First-principles data

formula; space group; system; theory; remark; result; experiment
lithium copper vanadium oxide Li2CuVO4; I-42m, no. 121; -; r2SCAN+U; -; "density 3.72 g/cm³; energy above competing phases 25 meV/atom"; -
ilmenite-type CuO3V; R-3, no. 148; -; r2SCAN+U+rVV10; -; bulk modulus 157 GPa; -
magnesium copper arsenide Mg8CuAs6; P31m, no. 157; (21-31) facet; DFT (r2SCAN); -; surface energy 0.7 J/m2; -
zinc niobium fluoride ZnNbF6; P2_1/c, no. 14; -; DFT (r2SCAN); -; "density 4.01 g/cm³; energy above competing phases 22 meV/atom; cohesive energy 4.64 eV/atom"; -
manganese chromium fluoride MnCrF7; C2, no. 5; -; r2SCAN+U+rVV10; -; calculated least direct gap 1.09 eV; -
indium niobium fluoride InNbF8; P2_1/c, no. 14; -; r2SCAN+rVV10; -; volume 16 Å³/atom; -
tin niobium telluride Sn2NbTe6; P1, no. 1; -; r2SCAN+rVV10; -; "density 6.69 g/cm³; energy above competing phases 91 meV/atom; cohesive energy 3.44 eV/atom; states at Fermi level 0.22 per eV per atom"; -
Mg2Zn2SiN4; Pbca; -; DFT (r2SCAN); -; formation energy -0.8 eV/atom; -
barium cobalt niobium nitride BaCo2NbN3; Cm, no. 8; -; DFT (r2SCAN); -; formation energy -0.7 eV/atom; -
Na2W4O13; P-1; -; DFT (r2SCAN); -; calculated least direct gap 3.42 eV; -
chromium tin selenide CrSnSe2; I4/mmm, no. 139; -; DFT (r2SCAN); -; net magnetic moment 0.0 μB/atom; -
Li3NbO4; C2/m; -; DFT (r2SCAN); -; formation energy -2.6 eV/atom; -
MgSe5Si2; P1, no. 1; -; r2SCAN+rVV10; -; calculated least direct gap 2.10 eV; -
hafnium iron cobalt nitride Hf3FeCo2N; Fd-3m, no. 227; j: 1.05, double counting: fixed, kelvin: 600; r2SCAN+DMFT at 600 K with J = 1.05 eV and a fixed double counting, paramagnetic; -; "paramagnet's gap by DMFT 0.0 eV; largest instantaneous local moment along one axis by DMFT 2.34 μB"; -
CoB (cobalt monoboride); Pnma, no. 62; -; DFT (r2SCAN); -; formation energy -0.3 eV/atom; -
copper hafnium oxide CuHfO3; P-1, no. 2; -; DFT (r2SCAN); -; "largest atomic moment 0.63 μB; magnetisation 0.00 T"; -
As2Si3; P6_3/mmc, no. 194; -; DFT (r2SCAN); -; formation energy -0.1 eV/atom; -
actinium cobalt oxide AcCoO3; Ibam, no. 72; -; r2SCAN+U; -; volume 12 Å³/atom; -
manganese rhenium nitride Mn3ReN4; P-43m, no. 215; -; DFT (r2SCAN); -; "shear modulus 43 GPa; Young's modulus 117 GPa"; -
scandium iridium boride Sc6Ir2B; P4/mmm, no. 123; -; DFT (r2SCAN); the magnetic order is undecided; net magnetic moment 0.2 μB/atom; -
Ca-Nd-Ni compound CaNdNi6; P4/mmm, no. 123; -; DFT (r2SCAN); "4f moments left out; the magnetic order is undecided"; net magnetic moment 0.0 μB/atom; -
titanium iridium arsenide TiIrAs; Pnma, no. 62; -; r2SCAN+rVV10; -; volume 15 Å³/atom; -
Fe4Mo3O15; R3; -; r2SCAN+U; -; "density 3.36 g/cm³; energy above competing phases 98 meV/atom"; -
vanadium iridium boride V2IrB; Cmcm, no. 63; -; DFT (PBEsol); -; "shear modulus 128 GPa; Young's modulus 333 GPa"; -
lithium manganese telluride LiMnTe2; P3m1, no. 156; -; DFT (r2SCAN); -; volume 30 Å³/atom; -
MnAs; P63/mmc; -; DFT (r2SCAN); -; volume 18 Å³/atom; MnAs (Pnma): volume 16.73 Å³/atom (diffraction)
sodium barium magnesium iodide Na2BaMgI6; R3, no. 146; -; DFT (r2SCAN); -; bulk modulus 17 GPa; -
thallium silver sulfide TlAgS2; I-4m2, no. 119; (213) facet; DFT (r2SCAN); -; surface energy 0.2 J/m2; -
Co-Ir compound CoIr7; Fm-3m, no. 225; -; DFT (r2SCAN); the magnetic order is undecided; "largest atomic moment 2.28 μB; magnetisation 0.35 T; size of the spin polarisation at Fermi level 11 %; lead of parallel spins over the best other order 3 meV per magnetic atom"; -
RuV2O5; P2/c; -; r2SCAN+U; -; calculated least direct gap 0.23 eV; -
Ga2TaO5; P21/c; -; DFT (r2SCAN); -; net magnetic moment 0.0 μB/atom; -
lanthanum nickel oxide La9Ni5O19; Fmm2, no. 42; -; r2SCAN+DMFT at 600 K; -; share of one kind of magnetic ion in the states at the poorer edge of the gap by DMFT 20 %; -